{"formula": "SrAu3Ni2", "sg": "P6/mmm", "xc": "SevenNet-0 (machine-learned potential)", "lowest ω_opt(Γ) (< 0 if imaginary) [cm⁻¹]": 36.08}
{"formula": "Co4PtAl5", "sg": "P4/mmm", "xc": "SevenNet-l3i5 (machine-learned potential)", "lowest ω_opt(Γ) (< 0 if imaginary) [cm⁻¹]": 57.75}
{"formula": "tetragonal Ga4InPSb4", "sg": "No. 82", "xc": "GGA-PBEsol", "lowest ω_opt(Γ) (< 0 if imaginary) [cm⁻¹]": 60.54}
{"formula": "cubic Ru3Ti5", "sg": "No. 229", "xc": "GGA-PBEsol", "lowest ω_opt(Γ) (< 0 if imaginary) [cm⁻¹]": 162.2}
{"formula": "tetragonal GaNi5As", "sg": "No. 123", "xc": "SevenNet-0 (machine-learned potential)", "lowest ω_opt(Γ) (< 0 if imaginary) [cm⁻¹]": 116.2}
{"formula": "tetragonal HgCu3Au4", "sg": "No. 139", "xc": "HSE06", "lowest ω_opt(Γ) (< 0 if imaginary) [cm⁻¹]": 59.20}
{"formula": "monoclinic CF4", "sg": "No. 15", "case": "under 2 GPa", "xc": "PET-OMAD-S+D3(BJ) (machine-learned potential)", "lowest ω_opt(Γ) (< 0 if imaginary) [cm⁻¹]": 51.60}
{"formula": "WS2", "case": "ultrathin sheet, isotropic in-plane strain of +1%", "xc": "GFN1-xTB (tight binding)", "lowest ω_opt(Γ) (< 0 if imaginary) [cm⁻¹]": 304.6}
{"formula": "CoAu2Cu3Sn6", "sg": "P3m1", "xc": "MACE-MPA-0 (machine-learned potential)", "lowest ω_opt(Γ) (< 0 if imaginary) [cm⁻¹]": 35.28}
{"formula": "tetragonal TiSrO3", "case": "(001) in-plane biaxial strain of -1%", "xc": "GGA-PBEsol", "lowest ω_opt(Γ) (< 0 if imaginary) [cm⁻¹]": -98.97, "direction-averaged optical dielectric constant": 6.362, "directionally averaged long-wavelength refractive index": 2.522, "refractive index difference ne − no": -0.008, "measured": "unstrained TiSrO3 (cubic perovskite, Pm-3m): electronic permittivity 5.1 (single crystal, ellipsometry); unstrained TiSrO3 (cubic, Pm-3m): refractive index 2.4082 (at 589 nm); unstrained TiSrO3 (phase not stated): size of the birefringence 0.001 (single crystal, 99% 18O-substituted, ferroelectric, approximate low-temperature maximum, zero field, rotating analyzer)"}
{"formula": "trigonal Zn3MgSe3Te", "sg": "No. 156", "xc": "GGA-PBEsol", "lowest ω_opt(Γ) (< 0 if imaginary) [cm⁻¹]": 34.54}
{"formula": "monoclinic NbSeBr2", "sg": "No. 5", "xc": "MACE-MPA-0+D3(BJ) (machine-learned potential)", "remark": "doubtful: it relaxed to a cell whose proportions differ from the given one's by over 8%", "lowest ω_opt(Γ) (< 0 if imaginary) [cm⁻¹]": 54.78}
{"formula": "monoclinic Ti2WTaC4", "sg": "No. 12", "xc": "PET-OMat-S (machine-learned potential)", "lowest ω_opt(Γ) (< 0 if imaginary) [cm⁻¹]": 106.5}
{"formula": "Ti2CuAl", "sg": "P21/m", "xc": "EAM (force field)", "remark": "doubtful: it relaxed to a cell whose proportions differ from the given one's by over 8%", "lowest ω_opt(Γ) (< 0 if imaginary) [cm⁻¹]": 109.0}
{"formula": "monoclinic Zn4Pt4MgLi3", "sg": "No. 8", "xc": "PET-OMat-S (machine-learned potential)", "lowest ω_opt(Γ) (< 0 if imaginary) [cm⁻¹]": 61.89}
{"formula": "rhombohedral UNaF6", "sg": "No. 148", "xc": "SevenNet-0 (machine-learned potential)", "lowest ω_opt(Γ) (< 0 if imaginary) [cm⁻¹]": -75.15}
{"formula": "cubic Cu3Nb", "sg": "No. 225", "xc": "PET-MAD-S 1.6 (machine-learned potential)", "lowest ω_opt(Γ) (< 0 if imaginary) [cm⁻¹]": 163.6}
{"formula": "CoGa2SSe3", "sg": "P1", "xc": "PET-OMat-S+D3(BJ) (machine-learned potential)", "remark": "not the ground state", "lowest ω_opt(Γ) (< 0 if imaginary) [cm⁻¹]": 83.55}
{"formula": "Ti5FeSn2O", "sg": "Cm", "xc": "SevenNet-0 (machine-learned potential)", "lowest ω_opt(Γ) (< 0 if imaginary) [cm⁻¹]": 71.00}
{"formula": "tetragonal Fe4VHf3", "sg": "No. 123", "xc": "r²SCAN", "remark": "doubtful", "lowest ω_opt(Γ) (< 0 if imaginary) [cm⁻¹]": 55.91}
{"formula": "tetragonal Fe4NbHf3", "sg": "No. 123", "xc": "GGA-PBEsol", "lowest ω_opt(Γ) (< 0 if imaginary) [cm⁻¹]": 55.05}
{"formula": "rhombohedral Ge5SSe3Te", "sg": "No. 160", "xc": "SevenNet-l3i5 (machine-learned potential)", "remark": "doubtful: it relaxed to a cell whose proportions differ from the given one's by over 8%", "lowest ω_opt(Γ) (< 0 if imaginary) [cm⁻¹]": 24.92}
{"formula": "tetragonal Sc4CP2", "sg": "No. 139", "xc": "PET-OMat-S (machine-learned potential)", "lowest ω_opt(Γ) (< 0 if imaginary) [cm⁻¹]": 98.14}
{"formula": "orthorhombic Zr2AlKO6", "sg": "No. 47", "xc": "SevenNet-l3i5+D3(BJ) (machine-learned potential)", "lowest ω_opt(Γ) (< 0 if imaginary) [cm⁻¹]": 36.40}
{"formula": "BaSr2Sc4O9", "sg": "R-3m", "xc": "GGA-PBEsol", "lowest ω_opt(Γ) (< 0 if imaginary) [cm⁻¹]": -179.9, "direction-averaged optical dielectric constant": 4.539, "directionally averaged long-wavelength refractive index": 2.130, "refractive index difference ne − no": 0.075}
{"formula": "tetragonal ZrHfSi2As2", "sg": "No. 99", "xc": "PET-OMAD-S (machine-learned potential)", "lowest ω_opt(Γ) (< 0 if imaginary) [cm⁻¹]": 87.66}
{"formula": "YSc2Al2N5", "sg": "I4/mmm", "xc": "PET-OMat-S (machine-learned potential)", "lowest ω_opt(Γ) (< 0 if imaginary) [cm⁻¹]": -193.8}
{"formula": "trigonal Sn2Pb3MgSe6", "sg": "No. 156", "xc": "PET-OMat-S (machine-learned potential)", "lowest ω_opt(Γ) (< 0 if imaginary) [cm⁻¹]": 26.67}
{"formula": "orthorhombic IrCu2", "sg": "No. 63", "xc": "MACE-MPA-0 (machine-learned potential)", "lowest ω_opt(Γ) (< 0 if imaginary) [cm⁻¹]": 57.58}
{"formula": "cubic BiCdBaNa", "sg": "No. 216", "xc": "GGA-PBEsol", "lowest ω_opt(Γ) (< 0 if imaginary) [cm⁻¹]": 53.18}
{"formula": "triclinic C7H10NO5P", "sg": "No. 2", "case": "under 2 GPa", "xc": "PET-OMAD-S+D3(BJ) (machine-learned potential)", "lowest ω_opt(Γ) (< 0 if imaginary) [cm⁻¹]": 60.99}
{"formula": "monoclinic Cd5Zn3Se4Te4", "sg": "No. 8", "xc": "Stillinger-Weber (force field)", "lowest ω_opt(Γ) (< 0 if imaginary) [cm⁻¹]": 54.24}